{"compound": "Pt2CuAl", "space_group": "I-4m2", "method": "EAM (force field)", "atomic volume [Å³ per atom]": 14}
{"compound": "body-centered cubic Ru", "lab value": "Ru (P63/mmc): volume 13.57 Å³/atom (diffraction)", "method": "GGA-PBEsol", "atomic volume [Å³ per atom]": 14}
{"compound": "GeSi5N8", "space_group": "I-4", "system": "-1% biaxial strain parallel to (110)", "method": "r2SCAN meta-GGA", "atomic volume [Å³ per atom]": 10}
{"compound": "Cd2SSe", "space_group": "Cm", "system": "Cm order with 56% unlike pairs", "method": "GGA-PBE", "atomic volume [Å³ per atom]": 28}
{"compound": "Ti2V2Si3Pd", "space_group": "Pm", "method": "PET-OMat-S (machine-learned potential)", "atomic volume [Å³ per atom]": 15}
{"compound": "wurtzite InP", "space_group": "P63mc", "system": "-1% biaxial strain in the (11-20) plane", "lab value": "unstrained InP (F-43m): volume 25.41 Å³/atom (diffraction)", "method": "GFN1-xTB (tight binding)", "atomic volume [Å³ per atom]": 26}
{"compound": "CsGeI3", "space_group": "R3m", "lab value": "volume 42.79 Å³/atom (293 K, diffraction)", "method": "r2SCAN meta-GGA", "atomic volume [Å³ per atom]": 45}
{"compound": "HfSiS", "space_group": "P4/nmm", "lab value": "volume 16.52 Å³/atom (diffraction)", "method": "PET-MAD-S 1.6 (machine-learned potential)", "atomic volume [Å³ per atom]": 17}
{"compound": "InYF6", "space_group": "P4/mmm", "method": "GGA-PBEsol", "atomic volume [Å³ per atom]": 19}
{"compound": "Pd2ZnBi", "space_group": "Fm-3m", "method": "GGA-PBE", "atomic volume [Å³ per atom]": 18}
{"compound": "chalcopyrite GaCuTe2", "system": "uniaxial strain ε = -0.75% along [001]", "method": "PET-MAD-S 1.6 (machine-learned potential)", "atomic volume [Å³ per atom]": 27}
{"compound": "LuSbO4", "space_group": "P2_12_12", "method": "SevenNet-0+D3(BJ) (machine-learned potential)", "atomic volume [Å³ per atom]": 12}
{"compound": "AlScO3", "space_group": "R3c", "system": "+0.8% biaxial strain parallel to (0001)", "lab value": "unstrained AlScO3 (Pnma): volume 9.30 Å³/atom (diffraction)", "method": "PET-OMat-S (machine-learned potential)", "atomic volume [Å³ per atom]": 10}
{"compound": "Nb3AsP2", "space_group": "C2", "method": "r2SCAN meta-GGA", "atomic volume [Å³ per atom]": 16}
{"compound": "ZrSSe", "space_group": "P3m1", "method": "PBE+D3(BJ)", "atomic volume [Å³ per atom]": 23}
{"compound": "Hf3Se5Te", "space_group": "P3m1", "method": "r²SCAN+D3(BJ)", "atomic volume [Å³ per atom]": 26}
{"compound": "SnPbP2", "space_group": "R3m", "method": "r²SCAN+D3(BJ)", "atomic volume [Å³ per atom]": 31}
{"compound": "elpasolite BiAgCs2Br6", "method": "SCAN", "atomic volume [Å³ per atom]": 36}
{"compound": "Ti2HfN3", "space_group": "C2/m", "method": "GGA-PBEsol", "atomic volume [Å³ per atom]": 10}
{"compound": "Mo3Cr3Si2", "space_group": "R32", "method": "GGA-PBE", "atomic volume [Å³ per atom]": 13}
{"compound": "Al2Se2Te", "space_group": "R-3m", "method": "PBE+D3(BJ)", "atomic volume [Å³ per atom]": 23}
{"compound": "NiPd2RuGe4", "space_group": "Pm", "method": "MACE-MPA-0 (machine-learned potential)", "atomic volume [Å³ per atom]": 15}
{"compound": "TaNb2N3", "space_group": "P-6m2", "system": "+3% biaxial strain in the (0001) plane", "method": "GGA-PBEsol", "atomic volume [Å³ per atom]": 11}
{"compound": "AgYSb2", "space_group": "P4/nmm", "method": "SevenNet-l3i5 (machine-learned potential)", "atomic volume [Å³ per atom]": 25}